GW (G0W0@PBE) gives periclase (MgO) a theoretical E_gap of 6.85 eV. As measured, it has a band gap of 7.8 eV.
DFT (PBEsol) predicts that trigonal ordered Sn₀.₂₅Si₀.₂₅Ge₀.₅ in P31m (-3% (0001) biaxial strain) has a theoretical E_gap of 0.00 eV.
DFT-LDA predicts that SrPbTi2O6 in I4mm has a theoretical E_gap of 1.98 eV. Experiment gives Pb0.5Sr0.5TiO3 (alloy) an optical gap of 3.55 eV (film).
DFT (PBEsol) gives Na2PtH6 in Fm-3m (+2% biaxial strain in the (001) plane) a theoretical E_gap of 3.33 eV.
PBE0 gives trigonal SnO₂ in P3₁21 ((10-10) plane strained biaxially by +1%, remaining dimensions unchanged) (remark: doubtful: the k-points may have missed a band edge, or a crossing of bands) a theoretical E_gap of 4.18 eV. In experiments on unstrained SnO2 (P42/mnm), the band gap is 3.6 eV (300 K, optical).
rev-vdW-DF2 gives rhombohedral ordered Sn₀.₂Ge₀.₁Si₀.₇ in R3m ((0001) plane strained biaxially by +3%, remaining dimensions unchanged) a theoretical E_gap of 0.00 eV.
DFT (PBEsol) gives hexagonal ordered Sn₁.₅Ge₀.₅C in P6₃mc (-2.25% (0001) biaxial strain) a theoretical E_gap of 0.00 eV.
DFT (PBEsol) gives In2Ga2PSb3 in P3m1 a theoretical E_gap of 0.00 eV.
HSE06@PBE predicts that a 2D slab of ordered Sn₀.₅Ge₀.₅Se₁.₂₅S₀.₇₅ (biaxial in-plane strain ε = +1.2%) has a theoretical E_gap of 1.06 eV.
PBEsol+D3 gives CaMgRb2F6 in Fm-3m (-1% uniaxial strain along [001]) a theoretical E_gap of 6.60 eV.
hybrid DFT (HSE06) gives monoclinic InSc₂YN₄ in P2/m (+3% shear deformation between [100] and [010]) a theoretical E_gap of 1.82 eV.
AM05 gives orthorhombic SnHfO₄ in Cmmm (+1.6% (100) biaxial strain) a theoretical E_gap of 1.76 eV.
DFT (PBEsol) gives tetragonal Cu₃Mn₅ in I4/mmm (remark: not the ground state; doubtful) a theoretical E_gap of 0.00 eV.
HSE06@PBE gives hexagonal InBNP in P-6m2 (P = 1 GPa) a theoretical E_gap of 1.31 eV.
GW (G0W0@PBE) gives CdZnSSe in P3m1 (at 4 GPa) a theoretical E_gap of 1.57 eV. Measurements on Cd0.5Zn0.5S0.5Se0.5 (wurtzite, P63mc) find a band gap of 2.43 eV (film, 300 K, optical transmission).
DFT (PBE) predicts that rhombohedral Sb₂SSeTe in R3m (-1.5% (0001) biaxial strain) has a theoretical E_gap of 0.36 eV.